Calculated properties

crystal & symmetry & case & theory & remark & result & experiment \\
\hline
WRuCoNi & Pmmm & - & r²SCAN & - & longest distance from Ni to its first shell of neighbours 2.621 Å & - \\
MnSn$_{4}$ & Fmmm & - & optB86b-vdW & - & net magnetic moment 0.00 μB per atom & - \\
TaCo$_{2}$Ga & Fm$\bar{3}$m & -3.6% biaxial strain parallel to (001) & WC & - & net magnetic moment 0.34 μB per atom & - \\
HfTaNb & Imma & - & HSE06 & - & formation energy 0.08 eV per atom & - \\
HfTiNi2W2 & Imm2 & - & WC & - & density of states within about 0.2 eV of the Fermi level 1.241 states/eV per atom & - \\
Ga$_{5}$P$_{4}$Sb & I$\bar{4}$m2 & - & PBEsol+D3(BJ) & - & computed band gap 0.77 eV & - \\
TaCo$_{2}$P$_{2}$ & P$\bar{3}$m1 & - & optB86b-vdW & - & density of states within about 0.2 eV of the Fermi level 0.549 states/eV per atom & - \\
La$_{3}$EuPo$_{4}$ & Pm$\bar{3}$m & - & r²SCAN & - & Poisson's ratio (Hill average) 0.295; longitudinal speed of sound in a polycrystal 3.102 km/s; transverse speed of sound in a polycrystal 1.672 km/s; elastic Debye temperature 167.0 K & - \\
Al2B2P3As & P3m1 & +1.5% shear strain between [0001] and [11-20] & HISS & - & computed band gap 0.99 eV & - \\
SrRu2Si2 & I4/mmm & - & HSE06 & - & computed band gap 0.00 eV & - \\
Nb$_{4}$Mo & I4/m & +1% biaxial strain parallel to (001) & PET-OMAD-S (machine-learned potential) & - & energy relative to the unstrained cell 2.663 meV/atom; mean in-plane stress, positive in tension 2.498 GPa & - \\
LaCu$_{2}$Hg$_{2}$ & Fmmm & - & PBEsol & - & volume 20.3 Å³ per atom & - \\
SnGe3S2Se6 & Pm & - & r2SCAN+D3(BJ) & - & lowest optical phonon at the zone centre (negative if imaginary) 23.58 cm⁻¹ & - \\
Cd$_{3}$ZnTe$_{4}$ & P3m1 & - & PET-OMat-S (machine-learned potential) & - & formation energy -0.45 eV per atom & - \\
InGa$_{3}$TlSb$_{5}$ & R3m & - & PBEsol & - & volume 31.3 Å³ per atom & - \\
Pb3S2Se & C2/c & - & r²SCAN & - & lowest optical phonon at the zone centre (negative if imaginary) 10.49 cm⁻¹ & - \\
Nb$_{4}$Rh$_{4}$Ga$_{2}$BiSb & I$\bar{4}$ & - & PBEsol & - & volume 18.5 Å³ per atom & - \\
Ti$_{2}$O & P4$_{2}$/mnm & - & SevenNet-l3i5 (machine-learned potential) & - & formation energy -1.78 eV per atom & - \\
In2Al3P5 & I-4m2 & at 1 GPa & PET-MAD-S 1.6 (machine-learned potential) & - & lowest optical phonon at the zone centre (negative if imaginary) 60.69 cm⁻¹ & - \\
CsOsF$_{6}$ & R$\bar{3}$ & [1$\bar{1}$00] axis strained uniaxially by +3% & r2SCAN0 & - & computed band gap 5.02 eV & - \\
BeZnGe2Sb3P & P1 & - & PBEsol & doubtful: the gap is so narrow that the bands may be crossed or inverted & computed smallest direct gap 0.416 eV & - \\
Zr$_{2}$ZnC & P6$_{3}$/mmc & - & SevenNet-0 (machine-learned potential) & - & volume 17.3 Å³ per atom & - \\
Ca$_{2}$BeN$_{2}$ & I4/mmm & - & DD-RSH-CAM & - & computed band gap 2.52 eV & - \\
ZnPbF$_{6}$ & R$\bar{3}$ & [1$\bar{1}$00] axis strained uniaxially by +2% & PBEsol & - & volume 14.5 Å³ per atom & unstrained ZnPbF6 (R-3): volume 13.86 Å³/atom (diffraction) \\
ZrRhP & F$\bar{4}$3m & - & r²SCAN & - & formation energy -1.19 eV per atom & - \\
LaYAgMg & P4mm & - & r²SCAN & - & density of states within about 0.2 eV of the Fermi level 0.926 states/eV per atom; mean Fermi velocity 2.744 10⁵ m/s; Drude plasma energy (mean over directions) 3.123 eV; Drude plasma energy (in the basal plane) 3.246 eV; Drude plasma energy (along c) 2.864 eV; resistivity times mean free path, ρλ (mean over directions) 21.45 10⁻¹⁶ Ω m² & - \\
Ti$_{2}$C & R$\bar{3}$m & - & PET-OMAD-S (machine-learned potential) & - & formation energy -0.72 eV per atom & - \\
BN & P-6m2 & at 4.5 GPa & optB86b-vdW & - & volume 8.1 Å³ per atom & BN (F-43m) at ambient pressure: volume 5.91 Å³/atom (diffraction) \\
spinel MgSc$_{2}$Se$_{4}$ & - & - & MACE-MPA-0 (machine-learned potential) & without LO-TO splitting & highest zone-center phonon frequency 273 cm⁻¹ & - \\
Sc$_{4}$SbAs$_{3}$ & Pm$\bar{3}$m & - & PBEsol & doubtful: the k-mesh, or the interpolation on it, may be too coarse & mean linear thermal expansion coefficient at 300 K 11.08 10⁻⁶/K; mean Grüneisen parameter at 300 K 1.544 & - \\
In$_{5}$N$_{2}$PSbAs & Cm & - & optB88-vdW & - & density of states within about 0.4 eV of the Fermi level 0.122 states/eV per atom & - \\
Li$_{2}$BaSe$_{2}$ & I4/mmm & - & PBEsol & - & bulk modulus 41 GPa & - \\